HgAgFrS2 [I-4m2] by PET-MAD-S 1.6+D3(BJ) (machine-learned potential) => lowest optical phonon frequency at Γ (imaginary shown as negative) 39.61 1/cm
FeCa2BaO5 [Immm] by HSE06 => atomic volume 13.4 Å^3/atom
Zn2BaN2 [P-3m1] by HISS+SOC => computed bandgap 2.21 eV
Ni2NbCd [P4/mmm], at the lattice parameters of CdNbPt2 by WC (remark: doubtful) => average Fermi velocity 3.576 10⁵ m/s
AlKCs2H6 [Fm-3m] by TASK => me* 0.47 m_0
CuAu-type CuInS2, at the lattice parameters of YCuS2 by MS1 => computed bandgap 0.00 eV; vs experiment: unstrained CuInS2 (chalcopyrite): band gap 1.5 eV (direct, rounded value)
BiSbAs2 [R3m], +0.5% uniaxial strain parallel to [1-100] by r²SCAN+D3(BJ) => mean strain normal to the load axis -0.169 %
beta-Ti3Au [Pm-3n] by LDA => atomic volume 15.5 Å^3/atom; vs experiment: volume 16.54 Å³/atom (diffraction)
NbAu3Se4 [P-43m] by HSE06 => computed bandgap 1.21 eV
SnGe6C [P3m1], +0.75% uniaxial strain parallel to [0001] by MACE-MPA-0 (machine-learned potential) => lowest optical phonon frequency at Γ (imaginary shown as negative) 37.90 1/cm
Sn2Si2CGe3 [Amm2], [001] axis strained by -4.5%, remaining dimensions unchanged by r2SCAN (remark: without LO-TO splitting) => highest Γ-point phonon frequency 553 1/cm
AuK2H5 [I4mm] by r2SCAN => enthalpy of formation -0.22 eV atom⁻¹
Al2B4N5Sb [R3] by r2SCAN => Debye characteristic temperature from elastic data 776.1 K
AlReGe [P4/nmm], at the lattice parameters of ReAlSi by HSE06 => computed bandgap 0.77 eV
NbCaBa2O6 [C2/m], [100] axis strained by -4.5%, remaining dimensions unchanged by PBEsol (remark: without LO-TO splitting) => highest Γ-point phonon frequency 770 1/cm
RuPb2 [I4/mcm] by OFR2 => atomic volume 21.4 Å^3/atom